Measurements on SiS2 (Ibam) find a volume of 24.65 Å³/atom (diffraction). DFT (LDA) gives orthorhombic silicon disulfide an average volume per atom of 22.5 A^3/atom. DFT-HSE06 gives CuFeOSe in P3m1 (remark: not the ground state) a maximum atom-resolved spin moment of 3.608 μB. r²SCAN+rVV10 predicts that the (001) surface of LaMnSi$_{2}$ in Cmcm, orthorhombic (d$_{slab}$ = 6.0 Å) has a DOS near E$_{F}$ (about ±0.2 eV) of 0.353 states/eV per atom, a spin polarisation near the Fermi level of -34.75 % and a maximum atom-resolved spin moment of 3.325 μB. DFT-PBEsol predicts that the (001) surface of WMoC in P21/c (9.1 Å film) has an average nearest-neighbor distance ⟨d$_{NN}$⟩ of 2.068 Å, a geometric slab thickness excluding atomic radii of 7.653 Å and a minimum interatomic distance of 2.021 Å. DFT-PBEsol gives Eu$_{3}$Zn$_{6}$As$_{4}$P$_{2}$ in C2/m, monoclinic a maximum atom-resolved spin moment of 6.713 μB and a ΔE$_{mix}$ vs. P$\bar{3}$m1 EuZn$_{2}$P$_{2}$ and P$\bar{3}$m1 EuZn$_{2}$As$_{2}$ of 2.853 meV/atom. DFT-PBE gives the neutral Mg vacancy ($\mathrm{V_{Mg}}$) in SrMgSeTe in R3m, rhombohedral (supercell of 28 atoms) a mean radial displacement of the defect's first coordination shell (positive outward) of 0.169 Å and a largest displacement of a host atom of 0.241 Å. PBE0 predicts that the neutral Sn vacancy ($\mathrm{V_{Sn}}$) in SnMgO$_{2}$ in P2$_{1}$/m, monoclinic (supercell of 32 atoms) (remark: doubtful) has a computed maximum bandgap in the neighbourhood of the Fermi energy of 1.881 eV. DFT-PBE gives Ge$_{5}$Si in P3m1, trigonal an average volume per atom of 23.3 A^3/atom.